Compound, Space group, Case, Method, Result, experimental value
monoclinic sodium hexafluorovanadate(III), -, -, r²SCAN+U, V/N 12.3 Å³ per atom, volume = 12.56 Å³/atom (diffraction)
tetragonal Ti2OsIrCu, I4mm, -, PBE, E_form -0.54 eV atom⁻¹, -
tetragonal La3Au4Si4, P-4m2, -, r2SCAN, total magnetic moment per atom 0.00 μB/atom, -
cubic NiCuZnGa, F-43m, -, r2SCAN, E_form -0.21 eV atom⁻¹, -
cubic Ta6Ga2CN, Fm-3m, -, r2SCAN, ρ 13.63 g/cc; ΔE vs. competing phases 439 meV/atom; cohesive energy 6.81 eV atom⁻¹; Fermi-level density of states 0.90 per eV per atom, -
tetragonal Mg12Ni2Pb3, I4/mmm, -, r2SCAN, E_form -0.09 eV atom⁻¹, -
monoclinic Mn3F8, C2, -, r²SCAN+U, ρ 3.30 g/cc, -
hexagonal Zr5MnGe3, P-62m, -, r2SCAN, ρ 7.09 g/cc; cohesive energy 5.43 eV atom⁻¹; Fermi-level density of states 0.449 per eV per atom, -
tetragonal Pb2SiO3Cl2, I4/m, -, r²SCAN+rVV10, V/N 18.8 Å³ per atom, -
KBaNbSe4, P21/m, no spin, PBE, V/N 35.9 Å³ per atom, -
monoclinic lithium thioindate, Cm, -, r2SCAN, ρ 3.39 g/cc; ΔE vs. competing phases 14 meV/atom; cohesive energy 3.59 eV atom⁻¹, "LiInS2 (orthorhombic, Pna21): density = 3.54 g/cm³"
K2NiP2, Cmcm, -, HSE06, calculated smallest direct gap 1.84 eV, -
orthorhombic EuPtGa, Pnma, -, PBE, maximum on-site magnetic moment 6.64 μB; magnetic polarization J 0.00 T; absolute spin polarisation at the Fermi level 0.0 %; FM stabilisation energy against the most favourable competing order -2 meV per magnetic atom, -
tetragonal Ho5In3, I4/mcm, -, r2SCAN, V/N 27.5 Å³ per atom, -
RbMnCrTe2, I-4m2, -, r²SCAN+rVV10, E_form -0.75 eV atom⁻¹, -
Ta3NbB4S2, P3m1, -, r²SCAN+rVV10, V/N 13.3 Å³ per atom, -
ScZrBr4F2, Cmmm, -, r²SCAN+rVV10, ρ 4.11 g/cc; ΔE vs. competing phases 12 meV/atom; cohesive energy 4.77 eV atom⁻¹, -
tetragonal Ru2TlGe2, I4/mmm, -, r2SCAN, calculated energy gap 0.00 eV, -
Hf3Ni4Si4, Immm, -, PBE, E_form -0.85 eV atom⁻¹, -
tetragonal Cs3ZnBr5, I4/mcm, -, PBE, E_form -1.56 eV atom⁻¹, -
triclinic Cu2SnBr6, P-1, -, r²SCAN+rVV10, ρ 5.03 g/cc; ΔE vs. competing phases 13 meV/atom, -
tetragonal Na2LiVO4, I-4, -, r2SCAN, ρ 2.70 g/cc; ΔE vs. competing phases 16 meV/atom; cohesive energy 4.87 eV atom⁻¹, -
monoclinic Ca2Au2Ge, C2/c, -, r2SCAN, modulus of elasticity in shear 21 GPa; Young's modulus 57 GPa, -
rhombohedral Cs3P7, R3c, -, DD-r²SCANH with spin-orbit coupling, calculated energy gap 3.81 eV, -